First-principles data

At the PBEsol level, Ga6AlInAs6Sb2 in Pm, No. 6 shows a V/N of 25 Å³ per atom.
At the BEEF-vdW level, Tl2LiAgIBrCl2 in Pmm2, No. 25 shows a V/N of 33 Å³ per atom.
According to PET-MAD-S 1.6 (machine-learned potential), Au4AgIn in C2/m, No. 12 has a V/N of 18 Å³ per atom.
At the r²SCAN level, K2PbGe2Se4 in C2/m, No. 12 shows a V/N of 28 Å³ per atom.
According to MACE-MPA-0+D3(BJ) (machine-learned potential), zinc-blende GaN in F-43m has a V/N of 11 Å³ per atom. When GaN (P63mc) is measured, the volume is 11.52 Å³/atom (diffraction).
At the PET-OMAD-S (machine-learned potential) level, La2AgIn3 in P3m1, No. 156 shows a V/N of 26 Å³ per atom.
At the r2SCAN+SOC level, HfTiMoCu in P4mm, No. 99 shows a V/N of 16 Å³ per atom.
According to MACE-MPA-0+D3(BJ) (machine-learned potential), Na3Sr3AsPSb in P-6, No. 174 has a V/N of 27 Å³ per atom.
At the PBEsol level, tetragonal Ru2Si3 in P-4c2 shows a V/N of 14 Å³ per atom. Experimentally, it has a volume of 13.47 Å³/atom (diffraction).
According to PBEsol, Al2PAs in R-3m, No. 166 has a V/N of 17 Å³ per atom.
At the r²SCAN level, Cd2SeTe in Cm, No. 8 shows a V/N of 32 Å³ per atom.
At the rigid-ion Morse (force field) level, zinc metasilicate (ZnSiO3) in Pnc2, No. 30 shows a V/N of 9 Å³ per atom. In the lab, ZnSiO3 (C2/c) shows a volume of 11.05 Å³/atom (diffraction).